DFT results

[hybrid DFT (HSE06)] Cu2MgGeS2Te2 (Fmm2): volume = 24 Å³/atom
[DFT-PBEsol] Ag5Cu3 (P4/mmm) (remark: doubtful: two programs disagree under PBEsol): volume = 15 Å³/atom
[DFT (r2SCAN)] MgHf2Pd3 (P4/mmm): volume = 18 Å³/atom
[r2SCAN+rVV10] PdGeS4 (P2/m), at 8 GPa: volume = 17 Å³/atom
[DFT-PBEsol] Ag2In2Se3S (Pm): volume = 27 Å³/atom
[DFT (r2SCAN)] KRbAsOF5 (Imm2): volume = 16 Å³/atom
[rigid-ion Morse (force field)] SrGe4O9 (C2): volume = 13 Å³/atom; vs measured: SrGe4O9 (P321): volume = 12.60 Å³/atom (293 K, diffraction)
[DFT (r2SCAN)] PdNiSn (P4_2/mmc): volume = 17 Å³/atom
[DFT (LDA)] alpha-SnSe (Pnma): volume = 25 Å³/atom; vs measured: SnSe (Fm-3m): volume = 27.27 Å³/atom (diffraction)
[DFT-PBEsol] Sr4P3N (Cm): volume = 30 Å³/atom
[DFT-PBEsol] La2RhZnC (P4/mmm): volume = 21 Å³/atom
[DFT-PBEsol] Rb2SeCl4IBr (I4mm), biaxial ε_∥ = +2.4%, (110) plane: volume = 32 Å³/atom
[OFR2] SrCaZnGa (F-43m): volume = 26 Å³/atom
[TM] Ta2NbAsP2 (Amm2), -1% uniaxial strain along [001]: volume = 16 Å³/atom
[DFT (r2SCAN)] Ti2CS (R3m): volume = 12 Å³/atom; vs measured: Ti2CS (P63/mmc): volume = 12.49 Å³/atom (diffraction)
[MACE-MPA-0 (machine-learned potential)] CoAgCu3 (R3m): volume = 13 Å³/atom
[MS2] CuGa3P2Te2 (P-4m2): volume = 23 Å³/atom
[GFN1-xTB (tight binding)] PbSe2 (I4/mcm), +0.75% uniaxial strain along [100]: volume = 23 Å³/atom
[DFT-PBEsol] Ga2B2N2SbAs (Cm): volume = 14 Å³/atom
[HISS] Sc2NbVO7 (Cm): volume = 13 Å³/atom
[hybrid DFT (HSE06)] Ba4Cd2BiAsSb2 (Pm): volume = 37 Å³/atom
[HSE12s] Si5C2Ge3 (R3m), at 6 GPa: volume = 16 Å³/atom
[DFT-PBEsol] Ta2O5 (C2/m) (remark: doubtful: a label or description may not fit the structure that was computed): volume = 18 Å³/atom; vs measured: Ta2O5 (Pmmm): volume = 12.73 Å³/atom (diffraction)
[DFT (r2SCAN)] ScTaO4 (C2/c): volume = 11 Å³/atom
[DFT (r2SCAN)] Ir6Al2B (Fm-3m): volume = 14 Å³/atom
[DFT-PBEsol] SrMgPdSnGe (C2221): volume = 22 Å³/atom
[r2SCAN+D4] Ag8SF6 (R-3): volume = 16 Å³/atom
[revPBE0] chalcopyrite ZnGeSb2: volume = 29 Å³/atom
[SevenNet-0+D3(BJ) (machine-learned potential)] MgMoN2 (P63/mmc), +2% biaxial strain in the (0001) plane: volume = 10 Å³/atom; vs measured: unstrained MgMoN2 (P63/mmc): volume = 9.68 Å³/atom (298 K, diffraction)
[MACE-MPA-0 (machine-learned potential)] Sr2RuAlO6 (Fm-3m) (remark: not the ground state): volume = 12 Å³/atom
[DFT (r2SCAN)] VTaC2 (P4mm): volume = 10 Å³/atom
[r2SCAN-L] SrTa2O6 (C2/m): volume = 15 Å³/atom; vs measured: SrTa2O6 (Pnma): volume = 13.12 Å³/atom (diffraction)